Computed values

| crystal | space group | system | lab value | theory | atomic volume [Å^3/atom] |
|---|---|---|---|---|---|
| Cd2Gd2NiPtGe4 | C222 | - | - | r²SCAN | 19.1 |
| Ba2SmZrO6 | C2/m, #12 | - | - | MACE-MPA-0 (machine-learned potential) | 16.8 |
| MgTa2Sn | P4/mmm, #123 | - | - | r²SCAN | 18.8 |
| LiVCoAl | F-43m, #216 | +2.4% biaxial strain in the (001) plane | - | HSE06 | 11.9 |
| In5N2PAs2 | Cm | - | - | SevenNet-l3i5 (machine-learned potential) | 22.5 |
| half-Heusler ScPtSb | - | - | - | PBEsol | 21.0 |
| BaSr2CaSe3S | Pm, #6 | - | - | AM05 | 29.8 |
| MgHgZn2Se4 | P-4m2 | -3% biaxial strain in the (001) plane | - | PET-OMat-S (machine-learned potential) | 25.5 |
| ScHf4Ti | Amm2, #38 | +2.4% biaxial strain in the (100) plane | - | PET-OMat-S (machine-learned potential) | 22.5 |
| Sc2Ir3Zn | P-3m1 | - | - | HISS+SOC | 15.3 |
| ZrVGe | P4/nmm | - | - | r²SCAN | 16.8 |
| wurtzite cadmium(II) sulfide | - | -1.5% uniaxial strain along [1-100] | unstrained CdS (P63mc): volume = 25.12 Å³/atom (diffraction) | r²SCAN | 25.3 |
| Pt2Ni2GeSi | P4mm, #99 | - | - | optPBE-vdW | 13.7 |
| RbPbSbBr6 | P312 | - | - | r²SCAN | 40.9 |
| TaNi2 | P6/mmm | - | TaNi2 (I4/mmm): volume = 13.23 Å³/atom (diffraction) | r2SCAN+rVV10 | 12.8 |
| MoIr4Al5 | P4/mmm, #123 | - | - | OFR2 | 13.6 |